First-principles data

crystal; space group; system; theory; atomic volume [Å³/atom]; measured
orthorhombic Zn2PN3; #36; -; r²SCAN; 10; -
tetragonal WGe2; #139; -; r²SCAN; 15; -
tetragonal NiCoPdMoGe2; #99; superlattice with 1/1 periodicity; GGA-PBEsol; 13; -
monoclinic PtNiNb2; #10; superlattice with 2/2 periodicity; r²SCAN; 15; -
CuBSeS; I212121; 1 + 1 superlattice; r²SCAN; 15; -
tetragonal ordered Mg0.5Cd0.5Te; #123; superlattice with 1/1 periodicity; r²SCAN; 27; -
hexagonal NbC; #187; -; GGA-PBEsol; 11; NbC (Fm-3m): volume = 11.16 Å³/atom (diffraction)
monoclinic BiYO4; #15; -; SevenNet-l3i5 (machine-learned potential); 14; -
orthorhombic ZnMgSrBaN; #47; superlattice with 1/1 periodicity; GGA-PBEsol; 25; -
orthorhombic ordered Zr0.5Ti0.5O2; #51; superlattice with 2/2 periodicity; SevenNet-0+D3(BJ) (machine-learned potential); 12; -
V6GaIr; F4132; 2 + 2 superlattice; r²SCAN; 13; -
ZrSnSe4; I-4; -; GGA-PBEsol; 30; -
PtPdSi; P4/nmm; -; r²SCAN; 15; -
orthorhombic Ga2ZnSe2S2; #35; superlattice with 1/1 periodicity; PET-OMAD-S (machine-learned potential); 22; -
ramsdellite-type TiO2; -; -; rigid-ion Morse (force field); 11; volume = 11.43 Å³/atom (diffraction)
tetragonal Bi2NiRhSr; #129; -; GGA-PBEsol; 23; -